Within WC, Lu substituting for Sc (next to 1 Fe, 6 Sc and 7 Zn) in Sc6FeZn5 [C2/m] (1 in 12) (remark: doubtful: it includes the strain energy of another functional's geometry) is found to have an energy of substitution of 0.15 eV.
Ba2F2BrI [P4mm] was studied in DD-r²SCANH, where its calculated largest energy gap near the Fermi level equals 6.863 eV and its calculated HOMO-LUMO gap equals 6.863 eV.
Within r2SCAN, Rb₂NaMnH₆ [P3̄m1] is found to have a net magnetization of 0.20 μB/atom.
Ni substituting for In (6-fold site) in In3S4 [I41/amd] (1 in 12) was studied in PBEsol (remark: doubtful), where its total magnetization of the cell equals 0.173 μB and its maximum site-projected spin moment equals 0.133 μB.
La substituting for Ba (10-fold site) in BaIrO3 [C2/c] (1 in 6) was studied in HSE06 (remark: doubtful: it includes the strain energy of another functional's geometry), where its energy of substitution equals -2.39 eV.
Within r2SCAN, a neutral Ti-site vacancy (site 2 of 3) in Ti₃Ta₂Al₂C₃ [R3m] (40-atom simulation cell, with respect to the elemental phases) is found to have a formation enthalpy of 4.95 eV.
Experiment gives MgBi2O6 (P42/mnm) an optical gap of 1.8 eV (at an unstated temperature, on a degenerate n-type polycrystal). Within HISS+SOC, an As-for-Bi substitution in trirutile MgBi₂O₆ (with 12.5% arsenic) is found to have a calculated largest energy gap near the Fermi level of 2.359 eV and a calculated HOMO-LUMO gap of 2.359 eV.
In experiments on Ag2CoAlF7 (Imma), a = 7.252, b = 10.16, c = 7.601 Å (powder, on the paper's own axes). Within HSE06, weberite-type Ag₂CoAlF₇ is found to have a lattice constant a of 7.288 Å, a length of lattice vector b of 10.17 Å and a unit-cell edge length c of 7.735 Å.
Ta3W3Mo [R3m] was studied in optB88-vdW, where its density of states within about 0.4 eV of the Fermi energy equals 0.597 states/eV per atom.
The (110) surface of La4YCu5 [P4/mmm] (10.0 Å film) was studied in r2SCAN, where its calculated energy gap equals 0.00 eV.
Within r2SCAN, a P-for-Se substitution in Ta₂CrS₅Se [Cm] (1 in every 4 substituted) is found to have a density of states within about 0.4 eV of the Fermi energy of 0.272 states/eV per atom, a spin polarisation in the vicinity of the Fermi level of -89.73 %, a total magnetization of the cell of 9 μB and a maximum site-projected spin moment of 2.452 μB.
A 2D sheet of InGeTe₃ [P3̄1m] (1-layer slab) was studied in r²SCAN+D3(BJ), where its mean nearest-neighbour (NN) spacing equals 2.629 Å, its distance between the outermost atomic planes equals 3.801 Å and its lattice constant a equals 7.145 Å.
Within PBEsol, a neutral P interstitial in Na₃Ba₃PBi₂ [P31m] (27-atom simulation cell, with respect to the elemental phases) (remark: doubtful) is found to have a formation enthalpy of 0.18 eV.
Within SevenNet-0 (machine-learned potential), a (112̄0)-oriented Sc₄RhAu₂Ag surface [R3̄m] (d_slab = 4.7 Å) is found to have a specific surface energy of 0.88 J m-2.
Within LDA, neutral Pb on the Cd site in a sheet of Pb₃CdSSe₃ (32-atom host supercell) (remark: doubtful) is found to have an electron affinity of 3.79 eV.
a (100)-oriented HfWO₄ surface [P4/nmm] (d_slab = 7.1 Å) was studied in LDA, where its calculated energy gap equals 0.00 eV.
Within r²SCAN+D3(BJ), a neutral Pt vacancy (next to 4 Se and 2 Te) in a sheet of Pt2Se3Te (24-atom cell) (remark: doubtful) is found to have a vacuum work function of 5.38 eV.
Within rev-vdW-DF2, Ga substituting for Si in Pt2Co2SiGe [P4mm] (1 in 4) is found to have a density of states within about 0.4 eV of the Fermi energy of 0.952 states/eV per atom, a spin polarisation in the vicinity of the Fermi level of -37.94 %, a total magnetization of the cell of 4.568 μB and a maximum site-projected spin moment of 0.920 μB.
a (101̄0)-oriented SrAu₂In surface [P6₃/mmc] (d_slab = 4.1 Å) was studied in HSE06, where its calculated energy gap equals 0.00 eV.
A neutral Sc-site vacancy (site 2 of 4) in YSc₄AlN₆ [Pm] (24-atom simulation cell, with respect to the elemental phases) was studied in rVV10 (remark: doubtful: it includes the strain energy of another functional's geometry), where its formation enthalpy equals 8.70 eV.
A Bi-for-Si substitution in Li₄Ca₂MgSi₂N₆ [C2/m] (1 in every 4 substituted) was studied in MACE-MPA-0 (machine-learned potential), where its energy of substitution equals 6.86 eV.
a (112̄0)-oriented ordered Cd₀.₇₅Hg₀.₂₅S₀.₅Se₀.₅ surface [R3m] (d_slab = 6.3 Å) was studied in HSE06, where its valence band maximum below the vacuum level equals 6.20 eV.
PdCu₂Sn₄ [R3̄m] was studied in MACE-MPA-0 (machine-learned potential) (remark: without LO-TO splitting), where its ω_max(Γ) equals 169 1/cm.
a (0001)-oriented strontium arsenide surface [P3̄m1] (d_slab = 13.5 Å) was studied in TASK, where its calculated energy gap equals 2.01 eV.